First-principles data

According to r2SCAN+rVV10, LiGe2(AsO4)3 (R-3c) has an electrons' distance to the next band at their edge of 1.75 eV, a holes' least distance to the next band, among the states near their edge of 0.11 eV, a hole mass in the lightest direction of 1.56 mₑ, a hole mass in the heaviest direction of 5.56 mₑ, a distance from the holes' edge to the other spin's of 0.00 eV and a holes' distance to the next band at their edge of 0.40 eV. According to r2SCAN meta-GGA, the (11-3) surface of CaLaMgTaO6 (Pc) has a surface energy of 1.4 J/m². According to r2SCAN meta-GGA, Mo3ReC2 (P-6m2) has a bulk modulus of 336 GPa. According to evGW0, SrCaHf2O6 (P21/m) has a calculated band gap of 6.9 eV. At the DFT (PBEsol) level, CeCoGa (C2/m) shows a density of 8.47 g/cm³, an energy above competing phases of -118 meV/atom and a states at Fermi level of 0.83 per eV per atom. According to r2SCAN meta-GGA, the (321) surface plane of Fe3Pt (Pm-3n) has a work function of 4.2 eV. At the RPBE level, the (112) surface plane of TiCuGe (I4/mmm) (slab: large) shows an adsorption energy of OH by RPBE of -0.65 eV. According to r2SCAN+rVV10, In15GaS16 (Pm) has a net magnetic moment of 0.0 μB per atom. According to r2SCAN+rVV10, the (105) surface plane of Li7BiS2 (I4/mmm) has a surface energy of 0.6 J/m². At the r2SCAN meta-GGA level, RuPt4Ga2 (Ibam) shows a net magnetic moment of 0.1 μB per atom. According to r2SCAN meta-GGA, NiPt (P2/m) (remark: the magnetic order is undecided) has a net magnetic moment of 0.6 μB per atom. Experimentally, NiPt (disordered, Fm-3m) has a saturation moment per atom of 0.25 μB (disordered, vibrating sample magnetometer). According to r2SCAN meta-GGA, LaPt4In (F-43m) has a formation energy of -0.9 eV per atom. According to r2SCAN meta-GGA, full-Heusler Ni2TiSn has a bulk modulus of 173 GPa. According to r2SCAN meta-GGA, BaLa4Si3 (I4/mcm) has a net magnetic moment of 0.0 μB per atom. According to r2SCAN meta-GGA, GeSi7C8 (F-43m) has a bulk modulus of 223 GPa. At the r2SCAN meta-GGA level, Heusler Fe2MnSi shows a volume of 11 Å³ per atom. Experimentally, it has a volume of 10.92 Å³/atom (diffraction). According to r2SCAN meta-GGA, LuO(OH) (Amm2) has a volume of 11 Å³ per atom. According to r2SCAN meta-GGA, LaY6MoSi8O28 (P1) has a volume of 13 Å³ per atom. At the r2SCAN meta-GGA level, the (170) surface plane of TaMoB3 (Cmcm) shows a work function of 4.5 eV. At the DFT (PBEsol) level, the (010) surface of SrMgCdP2 (Cm) shows a surface energy of 0.9 J/m². According to r2SCAN meta-GGA, Zr3Al6Ge (Cmmm) has a mean energy of a set of vacancies of 1.81 eV. At the r2SCAN meta-GGA level, the (001) surface plane of Li12Ag12Cu10Te3I32 (P2) (slab: large) shows an adsorption energy of H by r2SCAN of 1.05 eV, an adsorption energy of CO by r2SCAN of -0.92 eV and an adsorption energy of H less that of CO by r2SCAN of 1.97 eV. At the r2SCAN meta-GGA level, Zr2Nb2C3As (R-3m) shows a surface energy of the lowest termination of the easiest face at the C-rich limit of 1.45 J/m² and a work function of the lowest termination of the easiest face at the C-rich limit of 5.53 eV. According to r2SCAN meta-GGA, ErPt (Pm-3m) has a formation energy of -1.4 eV per atom. As measured, ErPt (Pnma) has a formation enthalpy of -237 kJ/mol (powder, direct synthesis calorimetry).